We ran PET-OMat-S (machine-learned potential) on ZrCo₃P₂ in P6/mmm (remark: without LO-TO splitting) and found that its maximum zone-center phonon frequency (no LO-TO splitting) is 410 cm⁻¹. We ran PBEsol on AuBSi in P63/mmc (on the lattice of AgBSi) and found that its D(E) averaged from about 0.2 eV below to about 0.2 eV above EF is 0.178 states/eV per atom. We ran MACE-MPA-0 (machine-learned potential) on K₂PbCuCl₆ in Fm3̄m (at 1 GPa) and found that its cell volume per atom is 27.8 Å³/atom. When HfZrO4 in Pc (-1% uniaxial strain along [100]) is calculated with PBE0@PBE, the calculated electronic band gap is 6.44 eV. When InF₃ in Pm3̄m (-2.4% biaxial strain in the (001) plane) is calculated with LDA (remark: doubtful), the harmonic mean of the directional hole effective masses is 2.886 mₑ. When GaAlAsSb in R3m is calculated with PET-OMat-S+D3(BJ) (machine-learned potential), the G_VRH is 32.80 GPa, the Young's modulus (Voigt–Reuss–Hill average) is 83.03 GPa, the c11 is 110.1 GPa, the c12 is 36.52 GPa, the c13 is 30.22 GPa and the c33 is 117.4 GPa. When Sr₂ZrTiO₆ in I4/m (+1.8% shear strain between [100] and [001]) is calculated with PBEsol, the calculated direct band gap is 2.691 eV. We ran PBE+D3(BJ)-ATM on TiN (+2% uniaxial strain along [001]) and found that its lowest ω_opt(Γ) (< 0 if imaginary) is 471.6 cm⁻¹. We ran r²SCAN on TiVP₂ in Imm2 (+0.8% biaxial strain in the (010) plane) and found that its net magnetization is 0.20 Bohr magnetons per atom. When ordered Sc₀.₁₂₅Al₀.₈₇₅N in Pm is calculated with PBEsol0, the calculated electronic band gap is 5.84 eV. As measured, Si3N4 (γ, spinel, Fd-3m) has a band gap of 5.05 eV (direct). We ran HSE06@PBE on willemite-II Si3N4 in I-43d and found that its calculated direct band gap is 5.704 eV. When WMoS₂Te₂ in P6̄m2 (at 6 GPa) is calculated with PBE+D3(BJ), the lowest ω_opt(Γ) (< 0 if imaginary) is 44.91 cm⁻¹. When Y3In4N7 in C2/m is calculated with PBEsol (remark: doubtful), the harmonic mean of the directional hole effective masses is 0.604 mₑ. We ran r²SCAN on Cr3Ge in Pm-3n (+1% biaxial strain in the (001) plane) and found that its D(E) averaged from about 0.2 eV below to about 0.2 eV above EF is 0.763 states/eV per atom. When ZrTiO4 in I-4m2 (+2% biaxial strain in the (001) plane) is calculated with WC, the me* is 0.68 mₑ. We ran PBE+D3(BJ) on CdZnSeTe in Pmm2 and found that its G_VRH is 12.25 GPa and its Young's modulus (Voigt–Reuss–Hill average) is 32.01 GPa. When IrNi₃Ge₂Si₂ in Pm (+1% biaxial strain in the (001) plane) is calculated with r2SCAN+rVV10, the D(E) averaged from about 0.2 eV below to about 0.2 eV above EF is 0.277 states/eV per atom. Measurements on MnTe (P63/mmc) find a volume of 26.62 Å³/atom (diffraction). When MnTe in I-4m2 is calculated with PBEsol, the cell volume per atom is 28.9 Å³/atom. When a freestanding sheet of InTe (-1% biaxial strain in its plane) is calculated with PBE, the lowest ω_opt(Γ) (< 0 if imaginary) is 31.24 cm⁻¹. When Sc₂SeTe₂ in Cm is calculated with r²SCAN (remark: doubtful: it includes the strain energy of another functional's geometry), the formation energy is -1.35 eV/atom. In experiments on unstrained BaAlBO3F2 (P-62c), the optical gap is 7.52 eV (UV absorption edge). We ran HSE06@PBE on BaAlBO3F2 in P-62c (+1.5% uniaxial strain along [0001], other dimensions held) and found that its calculated electronic band gap is 8.15 eV. In the lab, unstrained SrTiO3 (perovskite, Pm-3m) shows a band gap of 3.3 eV. We ran r2SCAN0 on cubic SrTiO3 in Pm-3m (+1.5% uniaxial strain along [001]) and found that its calculated electronic band gap is 4.21 eV. Measurements on PbZr0.5Ti0.5O3 (alloy, P4mm) find a refractive index of 2.54 (film, ellipsometry at 633 nm). Measurements on PbZr0.5Ti0.5O3 (perovskite, P4mm) find an electronic permittivity of 5.64 (film, spectroscopic ellipsometry). When Pb2ZrTiO6 in Pmm2 is calculated with PBE, the lowest ω_opt(Γ) (< 0 if imaginary) is 45.20 cm⁻¹, the ε∞ (isotropic average) is 6.145 and the orientationally averaged refractive index in the long-wavelength limit is 2.479. When GeSi2O6 in C2 is calculated with PBEsol, the cell volume per atom is 13.0 Å³/atom. We ran HSE06 on NaLiGa₂Te₄ in I4̄2m and found that its calculated electronic band gap is 1.35 eV. We ran EAM (force field) on NiAgCu₂ in P2 (+3% biaxial strain in the (001) plane) and found that its cell volume per atom is 13.7 Å³/atom. When unstrained LiMgP (F-43m) is measured, the optical gap is 2.43 eV (taken as a direct gap, at an unstated temperature). We ran r²SCAN on half-Heusler LiMgP in F-43m (+1% uniaxial strain along [110], other dimensions held) and found that its calculated electronic band gap is 1.88 eV. We ran PBE+D3(BJ) on WMoSe4 in P-6m2 (+1.6% biaxial strain in the (0001) plane) (remark: without LO-TO splitting) and found that its maximum zone-center phonon frequency (no LO-TO splitting) is 344 cm⁻¹. We ran PBEsol on LaLuCO in R3m (remark: without LO-TO splitting) and found that its maximum zone-center phonon frequency (no LO-TO splitting) is 530 cm⁻¹. In experiments on WO3 (P21/c), the volume is 13.24 Å³/atom (diffraction). When WO₃ in Pm3̄m is calculated with r²SCAN, the cell volume per atom is 13.8 Å³/atom. We ran PBE on Co₃PdSi₄ in R3 (at 8 GPa) and found that its calculated electronic band gap is 0.00 eV. When BaSrHf₂O₆ in Fm3̄m is calculated with LDA, the calculated direct band gap is 3.483 eV.